cesium potassium cadmium phosphide Cs₂K₂CdP₂ (No. 166) | PBEsol | formation enthalpy: -0.3 eV per atom
Mg2CdHgZnS5 (Cm) | r2SCAN | theoretical bandgap energy: 1.9 eV
Hf3NiN (Cmcm) | HSE06 | atomic volume: 16 A^3/atom
Sc6WO12 (R-3), on the lattice of Ti6WO12 | r2SCAN | frequency of the lowest Γ-point optical mode (negative values denote imaginary frequencies): 146.8 1/cm
Al₆P₂AsSb₃ (No. 156), lattice parameters set to Ga₆P₂AsSb₃ values | r2SCAN | theoretical bandgap energy: 0.6 eV
strontium calcium bismuth sulfide Sr₂Ca₂Bi₂S (No. 139), -3% strain applied along the [001] axis | r2SCAN | frequency of the lowest Γ-point optical mode (negative values denote imaginary frequencies): 42.64 1/cm
LaPt2Cd2 (I4/mmm) | rev-vdW-DF2 | DOS within ~0.2 eV of EF: 0.486 states/eV per atom
RaS2 (C2/c), +1.6% biaxial strain in the (001) plane, other dimensions held | HSE06 | average nearest-neighbour interatomic distance: 2.502 Å | distance from sulfur to the closest atom in its first coordination shell: 2.110 Å | longest S–neighbour distance in the first coordination sphere: 2.110 Å
Sc₂NO (No. 12) | LDA | DOS within ~0.4 eV of EF: 0.278 states/eV per atom
yttrium copper phosphide YCuP₂ (No. 119) | SOGGA11 | theoretical bandgap energy: 0.0 eV
LaRuIn₅ intermetallic (No. 123) | PBEsol | formation enthalpy: -0.4 eV per atom
ordered Mg₀.₅Cd₀.₅Se (No. 115) | HSE06 (remark: doubtful: it includes the strain energy of another functional's geometry) | formation enthalpy: -1.1 eV per atom
potassium indium bismuth chloride K₂InBiCl₆ (No. 146), +1.12% shear, axes [112̄0] and [0001] | HSE06 | theoretical bandgap energy: 3.1 eV
AgBO₂ (No. 9) | AFQMC | atomization energy per atom: 5.211 eV per atom
V₂Ni intermetallic (No. 69), ε_biax = +2% in the (010) plane, all other strains zero | LDA | theoretical bandgap energy: 0.0 eV
gallium aluminum nitride GaAl₂N₃ (No. 129) | rVV10 | theoretical smallest direct gap: 2.391 eV [experiment: GaAl2N3 (alloy, P63mc): band gap = 4.87 eV (film, optical transmittance and reflectance)]